Simulation summary

Q: What does GGA-PBEsol give for trigonal LuYLa2O6 [P3m1] ((0001)-plane biaxial strain: -2%)?
A: The strain normal to the (0001) plane is 2.618 %.

Task: estimate the DFT-LDA result for Cs2AgYF6 [I4/mmm].
Answer: calculated band gap 2.99 eV

Q: What does HSE give for Ruddlesden–Popper FeSr2O3F ((001)-plane biaxial strain: -0.5%)?
A: The largest spin moment on one atom is 4.171 μB.

Q: What does r²SCAN give for orthorhombic Pd2FeMn [Pmmm]?
A: The net magnetic moment is 0.00 μB/atom.

Task: estimate the PW91 result for hexagonal PbRuTi [P-62m] (P = 2 GPa) (remark: doubtful: it relaxed to a cell whose proportions differ from the given one's by over 8%).
Answer: calculated band gap 0.00 eV

Q: What does r²SCAN give for kesterite copper zinc tin selenide [I-4]?
A: The volume is 23.1 Å³/atom.
Measurements on Cu2ZnSnSe4 (I-42m) find a volume of 22.93 Å³/atom (diffraction).

Task: estimate the PBE+U result for tetragonal OsCoLiO4 [P4122].
Answer: net magnetic moment 0.00 μB/atom

Q: What does GFN1-xTB (tight binding) give for a two-dimensional structure of MoWS4?
A: The hole mass (harmonic mean over directions) is 1.190 m_e.

Q: What does MACE-MPA-0 (machine-learned potential) give for orthorhombic GeSiO4 [Cmmm] (+1% uniaxial deformation along [100])?
A: The energy relative to the unstrained cell is 1.212 meV/atom and the uniaxial stress, positive in tension is 4.330 GPa.

Q: What does GGA-PBE give for LiCoF4 [P21/c] (-2% uniaxial strain along [010])?
A: The lattice constant a is 5.557 Å, the lattice constant b is 4.641 Å, the lattice constant c is 5.706 Å, the density is 3.541 g/cm³, the mean distance to the nearest neighbour is 1.924 Å and the shortest distance from F to its first shell of neighbours is 1.840 Å.
When LiCoF4 (P21/c) is measured, a = 5.435, b = 4.653, c = 5.539 Å (170 K, neutron powder diffraction, on the paper's own axes).

Q: What does GFN1-xTB (tight binding) give for 2H-tungsten(IV) selenide (ε_biax = +1.5% in the (0001) plane, all other strains zero)?
A: The mean electron effective mass is 0.68 m_e.

Q: What does PET-OMAD-S (machine-learned potential) give for rhombohedral Zn2CdMg2O5 [R3m] ((10-10)-plane biaxial strain: +1.5%)?
A: The volume is 12.8 Å³/atom.